Computed values

When W2Rh4CuNi (space group P4/nmm, tetragonal) ((2+2) SL) is calculated with PBEsol, the ΔEf is -0.18 eV per atom.
When Zr3Ti3Sn2 (space group P-3m1) (2 + 2 superlattice) is calculated with r2SCAN, the ΔEf is -0.32 eV per atom.
We ran optPBE-vdW on CrZrTaC3 (space group Imm2, orthorhombic) (remark: doubtful: it includes the strain energy of another functional's geometry) and found that its ΔEf is -0.45 eV per atom.
We ran HSE06 on ordered KZr0.5Ti0.5O3 (space group Cm, monoclinic) ((1+1) SL) and found that its ΔEf is -2.47 eV per atom.
When RbAlAsH (space group R3m, rhombohedral) is calculated with r2SCAN+D4 (remark: doubtful: it includes the strain energy of another functional's geometry), the ΔEf is -0.57 eV per atom.
We ran PET-OMAD-S (machine-learned potential) on ordered CsTe0.5Se0.5S2 (space group P1, triclinic) and found that its ΔEf is -0.57 eV per atom.
When Ti4PdCu (space group Cmmm) is calculated with PBEsol, the ΔEf is -0.28 eV per atom.
We ran PBEsol+D3(BJ) on CaAsH (space group R3m, rhombohedral) and found that its ΔEf is -0.81 eV per atom.
When Mo2FeCoIr4 (space group Pmmm, orthorhombic) ((2+2) SL) is calculated with MACE-MPA-0 (machine-learned potential), the ΔEf is -0.16 eV per atom.
We ran r2SCAN on CrMoB3 (space group C2/m) (2 + 2 superlattice) (remark: doubtful: it includes the strain energy of another functional's geometry) and found that its ΔEf is -0.35 eV per atom.
When Ti2Ta2GeSi (space group P4mm) is calculated with r2SCAN+rVV10 (remark: doubtful: it includes the strain energy of another functional's geometry), the ΔEf is -0.55 eV per atom.
We ran PET-MAD-S 1.6 (machine-learned potential) on Ba2PtCuBi2 (space group P-6m2) and found that its ΔEf is -0.80 eV per atom.
In experiments on Pt2Al3 (P-3m1), the formation enthalpy is -475 kJ/mol, or -0.9846 eV/atom (quoted from the de Boer and Pretorius compilations). When Pt2Al3 (space group P-3m1) is calculated with r2SCAN+SOC (remark: doubtful: it includes the strain energy of another functional's geometry), the ΔEf is -1.07 eV per atom.
When Hf2Cu3 (space group P4/nmm) is calculated with SevenNet-0 (machine-learned potential), the ΔEf is -0.14 eV per atom.
When ScGaInAlN4 (space group Pm) (1 + 1 superlattice) is calculated with rev-vdW-DF2 (remark: doubtful: it includes the strain energy of another functional's geometry), the ΔEf is -0.96 eV per atom.
When V2RuPt (space group Pmmm, orthorhombic) ((1+1) SL) is calculated with r2SCAN, the ΔEf is -0.39 eV per atom.
When CdHgZn4Se2Te4 (space group C222, orthorhombic) ((1+1) SL) is calculated with PBEsol, the ΔEf is -0.28 eV per atom.
Experiment gives TaN (phase not stated) a formation enthalpy of -252 kJ/mol (298 K). When theta-tantalum nitride is calculated with r2SCAN, the ΔEf is -1.33 eV per atom.
We ran LDA on a 2D form of SnZnS2 (remark: doubtful: it includes the strain energy of another functional's geometry) and found that its ΔEf is -0.46 eV per atom.
When InAl2NAsP (space group Pm, monoclinic) ((1+1) SL) is calculated with optB88-vdW (remark: doubtful: it includes the strain energy of another functional's geometry), the ΔEf is -0.48 eV per atom.
When CsScO2 (space group R-3m, rhombohedral) is calculated with PBEsol, the ΔEf is -2.67 eV per atom.
When Ba2ScBiN6 (space group P4/mmm) (2 + 2 superlattice) is calculated with PBEsol, the ΔEf is 0.36 eV per atom.
When La2Pt2CuAuZn4 (space group P-4m2, tetragonal) ((1+1) SL) is calculated with mBEEF (remark: doubtful: it includes the strain energy of another functional's geometry), the ΔEf is -0.70 eV per atom.
We ran PBEsol on IrRhCo8 (space group P21/m, monoclinic) ((2+2) SL) and found that its ΔEf is 0.06 eV per atom.
When Sc3TiNiPt (space group P4/mmm, tetragonal) ((1+1) SL) is calculated with TM (remark: doubtful: it includes the strain energy of another functional's geometry), the ΔEf is -0.47 eV per atom.
When TaNbS (space group P21/m) (2 + 2 superlattice) is calculated with GAM (remark: doubtful: it includes the strain energy of another functional's geometry), the ΔEf is -0.36 eV per atom.
When MgCrN2 (space group P63/mmc, hexagonal) is calculated with LDA (remark: doubtful: it includes the strain energy of another functional's geometry), the ΔEf is -1.10 eV per atom.
We ran r2SCAN+rVV10 on CsRhS2 (space group R-3m, rhombohedral) (remark: doubtful: it includes the strain energy of another functional's geometry) and found that its ΔEf is -0.96 eV per atom.
When ordered Hf0.5Ti0.5V3 (space group P4mm, tetragonal) ((1+1) SL) is calculated with r2SCAN, the ΔEf is 0.06 eV per atom.
When ordered HfTa0.5Nb0.5Cr4 (space group P-4m2, tetragonal) ((1+1) SL) is calculated with PBEsol, the ΔEf is -0.11 eV per atom.
When VAgAu (space group C2/m, monoclinic) ((2+2) SL) is calculated with PET-OMAD-S (machine-learned potential), the ΔEf is 0.14 eV per atom.
When LiTaFeSn (space group F-43m) is calculated with LDA (remark: doubtful: it includes the strain energy of another functional's geometry), the ΔEf is -0.31 eV per atom.